DFT results

ZnHg3PbS5 in No. 160 was studied in r2SCAN, where its directional harmonic mean hole mass ⟨1/m_h*⟩⁻¹ equals 0.233 m_0.
Si2GeSn in No. 160 (under an applied pressure of 4 GPa) was studied in rSCAN (remark: doubtful: the gap is so narrow that the bands may be crossed or inverted), where its calculated minimum direct band gap equals 0.367 eV.
Within r2SCAN, CoYH6 in No. 166 (remark: without LO-TO splitting) is found to have a highest Γ-point phonon frequency of 2052 cm-1.
Within r²SCAN-L, IrPd3 in Pm-3m is found to have a formation energy from the elements of 0.13 eV per atom.
Within rVV10, ZrPt2S5Se in Cm is found to have a formation energy from the elements of -0.77 eV per atom.
Within HISS, ZnGePAs in No. 160 (under an applied pressure of 2 GPa) (remark: doubtful) is found to have a calculated band gap of 0.24 eV.
Mg2Hg2STe2Se in No. 38 (in the Cd2Mg2STe2Se lattice) was studied in PET-OMat-S (machine-learned potential), where its lowest ω_opt(Γ) (< 0 if imaginary) equals 19.81 cm-1.
Within HSE06, LaNi2P2 in I4/mmm (at 6 GPa) is found to have a V/N of 14.5 A^3/atom. As measured, LaNi2P2 (I4/mmm) at ambient pressure has a volume of 15.47 Å³/atom (diffraction).